Computed values

Task: estimate the GW (G₀W₀@PBE) result for 3R-WS$_{2}$ ((10$\bar{1}$0)-plane biaxial strain: +2%, cell clamped out of plane).
Answer: calculated band gap E$_{g}$ 1.49 eV
Experiment gives unstrained WS2 (3R, R3m) an optical gap of 2.07 eV.

Q: What does HSEsol give for MoSSe (P$\bar{6}$m2)?
A: The calculated band gap E$_{g}$ is 1.13 eV.
Experimentally, MoSSe (P3m1) has an optical gap of 1.68 eV (film, 1 layer, photoluminescence).